DFT results

compound & symmetry & system & theory & remark & highest zone-center phonon frequency [cm⁻¹] & measured \\
\hline
YIn2AlN4 & I-4m2 & - & PET-MAD-S 1.6 (machine-learned potential) & without LO-TO splitting & 579 & - \\
ScInN₂ (scandium indium nitride) & Pmn2₁ & +2.4% uniaxial strain along [001], other dimensions held & DFT (PBEsol) & without LO-TO splitting & 604 & - \\
Na-Ga compound NaGa₄ & I4/mmm & - & PET-OMat-S (machine-learned potential) & without LO-TO splitting & 224 & - \\
In₃ScO₆ (indium scandium oxide) & R3 & - & SevenNet-0 (machine-learned potential) & without LO-TO splitting & 567 & - \\
KLaHf₂O₆ (potassium lanthanum hafnium oxide) & Amm2 & - & MACE-MPA-0 (machine-learned potential) & without LO-TO splitting & 763 & - \\
Pt-Fe compound PtFe₃ & P4/mmm & on the lattice of MnFe3 & DFT (PBEsol) & without LO-TO splitting & 311 & - \\
half-Heusler MnPtSn & F-43m & - & PET-OMat-S (machine-learned potential) & without LO-TO splitting & 163 & - \\
Sn₂Si₃ (tin silicide) & Cm & - & SevenNet-0 (machine-learned potential) & without LO-TO splitting & 435 & - \\
1T-RhTe₂ & P3̄m1 & +1.2% biaxial strain in the (0001) plane & DFT (PBE) & without LO-TO splitting & 179 & - \\
LaLi6Sc & R-3m & - & PET-OMat-S (machine-learned potential) & without LO-TO splitting & 324 & - \\
Zr3TiN4 & P4/mmm & +0.75% biaxial strain in the (001) plane & PET-MAD-S 1.6 (machine-learned potential) & without LO-TO splitting & 593 & - \\
2H-WSe₂ & - & +1.6% uniaxial strain along [1-100] & MACE-MPA-0+D3(BJ) (machine-learned potential) & without LO-TO splitting & 296 & unstrained WSe2 (P63/mmc): highest zone-centre phonon = 310 cm⁻¹ (resonant Raman scattering) \\
Bi₂SeTe₂ & - & sheet & DFT (PBE) & without LO-TO splitting & 151 & - \\
AlB2-type ScB₂ & P6/mmm & +2% uniaxial strain along [11-20], other dimensions held & SevenNet-l3i5 (machine-learned potential) & without LO-TO splitting & 579 & - \\
Co-Cu compound Co₅Cu₃ & P6̄m2 & - & EAM (force field) & without LO-TO splitting & 309 & - \\
B₃N₂As & Cm & - & rev-vdW-DF2 & without LO-TO splitting & 1166 & - \\
MoSSe & - & sheet, -1% biaxial strain in its plane & GFN1-xTB (tight binding) & without LO-TO splitting & 379 & - \\
V₃InO₆ (vanadium indium oxide) & R3 & - & PET-OMat-S (machine-learned potential) & without LO-TO splitting & 622 & - \\
SnGeSi₆ & P4̄2m & at 2 GPa & GFN1-xTB (tight binding) & without LO-TO splitting & 464 & - \\
CdMg4S5 & R3m & - & PET-MAD-S 1.6 (machine-learned potential) & without LO-TO splitting & 410 & - \\
WMg₄SiO₈ & P3m1 & - & PET-OMat-S (machine-learned potential) & without LO-TO splitting & 860 & - \\
Tl₂CuInCl₆ (thallium copper indium chloride) & P3̄m1 & - & MACE-MPA-0 (machine-learned potential) & without LO-TO splitting & 255 & - \\
PbSnSi₂O₈ & Pm & - & MACE-MPA-0 (machine-learned potential) & without LO-TO splitting & 812 & - \\
rock salt MgSe & - & - & DFT-LDA & without LO-TO splitting & 198 & - \\